Computed values

formula, space group, system, theory, remark, volume per atom [Å³/atom], experimental value
Mn2CSb, P63/mmc, -, PET-OMat-S (machine-learned potential), -, 13.1, -
HfTi3CrC5, R3m, -, OFR2, -, 10.1, -
Au5Cu4Bi, P3m1, -, PBEsol, -, 16.9, -
La2CoNiCu2Si4, P4mm, +3% biaxial strain in the (110) plane, rMS-RPBEl, -, 17.0, -
U2RuGa8, P4/mmm, +0.8% uniaxial strain along [001], LDA, not the ground state; doubtful, 17.3, unstrained U2RuGa8 (P4/mmm): volume = 18.53 Å³/atom (diffraction)
HfCoSi, Pnma, -2% biaxial strain in the (010) plane, MACE-MPA-0 (machine-learned potential), -, 14.2, -
CdIn2SiO6, R-3, -, PBEsol, -, 11.4, -
Ag2LiSbTe4, I-42m, -, BEEF-vdW, -, 34.9, -
NiRu6Al, P4/mmm, -, HSE06, -, 13.0, -
ordered PdSi2.5Ge0.5P2, P1, -4.5% uniaxial strain along [010], r²SCAN, -, 17.1, -
AlNb2Mo, Fm-3m, -, r²SCAN, -, 16.8, -
Al5Ga2P6As, R3m, at 1 GPa, PET-OMat-S (machine-learned potential), -, 21.0, -
K2ZrTaN6, I4/mmm, -, r²SCAN, -, 15.0, -
PbZn3S3Te, R3m, -, r²SCAN, -, 24.3, -
MgAg2GeTe4, P1, -, r²SCAN, -, 31.9, -
MgIrSn2, Cmcm, +1.5% uniaxial strain along [001], PBEsol, -, 20.3, -